Simulation summary

Compound  Symmetry  System  experimental value  Functional  Remark  Result
BiCs₂I₆In  R3  -  -  r2SCAN  doubtful  average electron effective mass 0.16 m₀
Ni3Cu2Ga  Cmmm  (100) surface, 5.5 Å film  -  LDA  doubtful  DOS near E_F (about ±0.2 eV) 0.986 states/eV per atom
KNaO₅SmTa  P4/nmm  -  -  PBEsol  -  maximum atom-resolved spin moment 4.994 Bohr magnetons
AgCu3Al3  R3m  (11-20) surface, 4.1 Å film  -  HSE06  doubtful: it includes the strain energy of another functional's geometry  surface formation energy 1.07 J/m²
PSU  P4/nmm  -  ordered moment = 1.6 μB (ZrSiS type, for U)  optB88-vdW+SOC  -  DOS near E_F (about ±0.4 eV) 1.401 states/eV per atom; maximum atom-resolved spin moment 1.240 Bohr magnetons; maximum absolute local orbital moment 1.614 Bohr magnetons
AlPd₂Pt (1 0 1) surface  I4/mcm  6.7 Å film  -  LDA  -  vacuum work function 5.25 eV
CuOPU  P4/nmm  -  ordered moment = 2.42 μB (for U, 2 K, neutron powder diffraction)  PBEsol+SOC  -  DOS near E_F (about ±0.2 eV) 1.076 states/eV per atom; maximum atom-resolved spin moment 1.464 Bohr magnetons; maximum absolute local orbital moment 1.709 Bohr magnetons
Sc₂Se (10-11) surface  P6₃/mmc  8.9 Å film  -  HSE06  -  DOS near E_F (about ±0.2 eV) 0.588 states/eV per atom
Au₃Mg₂Sc₂Zn  P-4m2  Pb-for-Mg substitution (Pb_{Mg}), 1 in 8  -  SevenNet-l3i5 (machine-learned potential)  -  substitutional energy 0.90 eV
Sc4AuCu2Ga  R-3m  Pt substituting for Au, 1 in 4  -  PBEsol  -  DOS near E_F (about ±0.4 eV) 0.746 states/eV per atom
Ni₃PdPt₂ (11-20) surface  P3m1  6.7 Å film  -  PBEsol  -  average nearest-neighbor distance 2.449 Å; slab thickness between the outermost nuclei 5.305 Å; smallest interatomic separation 2.324 Å
Fe₂Yb (10-10) surface  P6₃/mmc  8.6 Å film  -  PBEsol  doubtful  DOS near E_F (about ±0.2 eV) 2.642 states/eV per atom; spin polarization around the Fermi energy -52.63 %
tetragonal WO3  P4/ncc  Ce substituting for W, 25% Ce  -  B3LYP  doubtful  net spin magnetic moment per cell 2 Bohr magnetons
Pt₃Si  C2/m  Pb-for-Si substitution (Pb_{Si}), 1 in 8  -  r2SCAN+rVV10  -  substitutional energy 2.60 eV
ScBi2AlO6  P21/c  (010) surface, 11.2 Å film  -  r2SCAN  -  ionisation energy 5.65 eV
AuIr₂La₂  P2/m  -  -  r2SCAN-L  doubtful: the cell isn't fully relaxed  volume 23.9 A^3/atom
NiSiTa (11-20) surface  R-3m  5.8 Å film  -  HSE12s  -  computed energy band gap 0.00 eV
C₄GaTi₈  I4/m  Zr-for-Ti substitution (Zr_{Ti}) (site 2 of 2), 4.17% Zr  -  HSE06  -  DOS near E_F (about ±0.4 eV) 0.398 states/eV per atom
Rb₄SSe  P4/mmm  -  -  HSE06  -  formation energy -1.12 eV/atom
In2Ga4AlSb7  Imm2  Te substituting for Sb (next to 1 Ga and 3 In), 1 in 14  -  HSE06  doubtful  substitutional energy 0.39 eV
PbPo₂Sn (11-20) surface  R-3m  4.6 Å film  -  PBEsol  -  ionisation energy 4.29 eV
BaCrP2O7  P-1  neutral O vacancy (site 6 of 7), 44-atom cell  -  PBEsol+DMFT  -  maximum long-time d-shell magnetic moment in the paramagnetic phase 3.969 Bohr magnetons; maximum equal-time d-shell moment 4.019 Bohr magnetons
BaIn₂IrPd  P4/nmm  neutral interstitial Ir (Irᵢ), 30-atom cell, from the pure elements  -  r2SCAN+rVV10  -  formation energy E_f 1.08 eV
PtRu₆ (0001) surface  R-3m  15.4 Å film  -  HSE06  -  computed energy band gap 0.00 eV
AuInSnZr  Pmmm  neutral Zr-on-Au antisite defect (Zr_{Au}), 32-atom cell  -  HISS  -  DOS near E_F (about ±0.4 eV) 0.367 states/eV per atom
Al₂Fe₃Ge (10-10) surface  P6₃/mmc  12.6 Å film  -  PBEsol  -  computed energy band gap 0.00 eV
Br₂CoO₃Sb₂  -  Cl-for-O substitution (Cl_{O}) (site 2 of 2) in a sheet, 1 in 12  -  r2SCAN  not the ground state  a-axis lattice constant 5.448 Å; b lattice parameter 8.334 Å; thickness t measured between outermost atomic centres 6.058 Å; average bond length at the dopant site (3 nearest neighbors) 2.561 Å; relative variation of the area per atom 6.116 %
Mg2Ga  P-62m  (10-10) surface, 14.0 Å film  -  r2SCAN  -  vacuum work function 3.43 eV
Ni₂P₂Sc (1 0 0) surface  I4/mmm  7.4 Å film  -  mTASK  -  DOS near E_F (about ±0.2 eV) 0.404 states/eV per atom
Cl₂KTl  Fm-3m  -  -  PET-OMat-S (machine-learned potential)  -  Hill shear modulus 8.07 GPa; VRH-averaged elastic modulus E 21.42 GPa; single-crystal elastic constant C11 44.28 GPa; single-crystal elastic constant C12 8.92 GPa; single-crystal elastic constant C44 4.47 GPa; ν_VRH 0.328
Ti2Mo3Si3  Ibam  -  -  HSE06  -  DOS near E_F (about ±0.4 eV) 0.435 states/eV per atom
As₂In₂Mg  -  (10-10) slab, about 10 Å thick (on the ordered crystal's own axes), with Al for the outermost In  -  PBEsol  doubtful  DOS near E_F (about ±0.2 eV) 0.594 states/eV per atom